Calculated properties

We ran HSE06+D3 on a 2D sheet of Ta2Cr2O11 (R-3m, No. 166) (thickness 1 layer) and found that its cleaving energy is 0.28 J/m^2.

We ran HSE on Cu2ZnCl4(101) (I-42m, No. 121) (4.7 Å slab) and found that its CBM depth below vacuum is 2.94 eV.

When Ir3Zn2Ga (Cmmm, No. 65) is calculated with SevenNet-0 (machine-learned potential), the cell volume per atom is 14.1 Å³ per atom.

When FePt4PdP (P4/mmm, No. 123) is calculated with r²SCAN (remark: not the ground state), the near-Fermi-level density of states (DOS, window half-width ≈ 0.4 eV) is 0.410 states/eV per atom, the degree of spin polarisation around E_F is -43.70 % and the largest local spin magnetic moment μ_spin is 3.623 Bohr magnetons.

We ran r²SCAN on Mg2Hf2Pt4SbAs3 (C2, No. 5) and found that its average distance d_avg from Sb to the 10 nearest atoms is 2.938 Å and its average distance d_avg from As to the 10 nearest atoms is 2.918 Å.

When LaPd4In2(101) (I4/mmm, No. 139) (13.1 Å slab) is calculated with r2SCAN+SOC, the near-Fermi-level density of states (DOS, window half-width ≈ 0.2 eV) is 0.452 states/eV per atom.

We ran GGA-PBEsol on Ag3Cu2 (R-3m, No. 166) and found that its stiffness matrix element C33 is 206.9 GPa, its stiffness matrix element C44 is 35.77 GPa, its VRH Poisson's ratio is 0.373, its isotropic aggregate V_P is 4.210 km/s, its transverse elastic wave velocity in the polycrystal is 1.893 km/s and its Debye temperature (elastic) is 259.4 K.

We ran HISS on CsCl-type LiTl(110) (16.9 Å slab) and found that its E_vac − E_F is 3.61 eV.

We ran SevenNet-l3i5 (machine-learned potential) on a Ga-for-Hg substitution (Ga_Hg) in Mg2CdHgSe4 (I-42m, No. 121) (1 in every 4 substituted) and found that its substitution energy is -0.68 eV.

When the (0001) surface of Ir2Rh (P-3m1) (13.2 Å film) is calculated with TM (remark: doubtful: it includes the strain energy of another functional's geometry), the specific surface energy is 2.90 J/m^2.

When Ca4Pt8Al5GaSi2 (Cmm2, No. 35) (distant dopant pair) is calculated with HSE (remark: doubtful: it includes the strain energy of another functional's geometry), the energy change ΔE on forming the pair from isolated defects is 0.001 eV.

We ran LDA on La2AlGe2 (P4/mbm, No. 127) and found that its near-Fermi-level density of states (DOS, window half-width ≈ 0.4 eV) is 0.456 states/eV per atom.

When the neutral Ag vacancy (V_Ag) in Ca2AgGa5 (P21/m, No. 11) (32-atom cell, chemical potentials of the pure elements) is calculated with PET-OMat-S (machine-learned potential), the defect formation enthalpy ΔH_f is 0.76 eV.

We ran r²SCAN on Ti3TaIn2(110) (P4/mmm, No. 123) (7.0 Å slab) and found that its specific surface energy is 1.76 J/m^2.

When the (110) surface of VCr8 (I4/mmm) (12.0 Å film) is calculated with GGA-PBEsol, the E_vac − E_F is 4.90 eV.

When Ca4ZnCdN4 (Cmmm, No. 65) is calculated with vdW-DF-C09, the heat of formation is -1.00 eV/atom.

We ran GGA-PBEsol on Mg2PtSn(110) (P4/mmm, No. 123) (8.9 Å slab) and found that its E_vac − E_F is 4.05 eV.

When TiV2NiSi2 (R-3m) is calculated with LDA, the near-Fermi-level density of states (DOS, window half-width ≈ 0.4 eV) is 1.105 states/eV per atom.

When a (100)-cut slab of MnCo4Ni4 (around 11 Å in thickness, indices relative to the ordered structure's axes, outermost Ni exchanged for Pt) is calculated with HSEsol, the total magnetic moment per atom is 1.61 μB/atom.

When Sr2CN2F2 (P-3m1) is calculated with r2SCAN+D4, the theoretical E_gap is 4.15 eV.

When a 2D sheet of TiS2 (C2/m, No. 12) (thickness 1 layer) is calculated with LDA, the E_vac − E_F is 5.98 eV.

Experimentally, Cu3Nb2O8 (P-1) has a band gap of 2.5 eV (film, 145 nm, 295 K, UV-vis absorption edge). When a Sc-for-Cu substitution (Sc_Cu) (site 2 of 2) in Cu3Nb2O8 (P-1, No. 2) (8.33% Sc substitution) is calculated with HSE (remark: not the ground state; doubtful), the theoretical largest spacing between adjacent energy levels near the Fermi level is 1.733 eV.

We ran GGA-PBEsol on Mg3Y3CuGe2 (P-62m, No. 189) and found that its cell volume per atom is 20.9 Å³ per atom.

We ran GGA-PBEsol on Zr10CrSb4As (C2, No. 5) and found that its near-Fermi-level density of states (DOS, window half-width ≈ 0.4 eV) is 0.846 states/eV per atom.

We ran r²SCAN on neutral H in an interstitial position (H_i) in ScCoSn4 (Fmmm, No. 69) (24-atom cell, chemical potentials of the pure elements) and found that its defect formation enthalpy ΔH_f is 0.30 eV.

When RbKCd2As2(11-20) (P-3m1, No. 164) (6.8 Å slab) is calculated with GGA-PBEsol, the CBM depth below vacuum is 3.51 eV.

When ScAg8 (I4/mmm, No. 139) is calculated with BLYP, the heat of formation is -0.07 eV/atom.

When NaO(010) (Immm, No. 71) (12.1 Å slab) is calculated with HSE, the CBM depth below vacuum is 1.83 eV.

When the (100) surface of SrYGa4 (I-4m2) (8.4 Å film) is calculated with HSE, the E_vac − E_F is 3.69 eV.

When Sb substituting for Ta (site 1 of 2) in SrTa4O11 (P6322) (1 in 8) is calculated with r²SCAN (remark: doubtful), the substitution energy is 5.55 eV.

When an In-for-Zn substitution (In_Zn) (8-fold site) in Ca3Zn4 (C2/m, No. 12) (1 in every 20 substituted) is calculated with GGA-PBEsol, the substitution energy is -0.45 eV.

When O substituting for N in TiZrCN (R3m) (1 in 7) is calculated with SevenNet-0 (machine-learned potential), the substitution energy is -1.98 eV.